Calculated properties

1. CdSnO3 [Cm], +2% biaxial strain in the (100) plane: HSE06@PBE calculated bandgap 1.7 eV; vs lab value: unstrained CdSnO3 (Pnma): band gap 3.0 eV (powder)
2. Hg₂O [Pn3̄m]: DFT-r2SCAN calculated bandgap 0.0 eV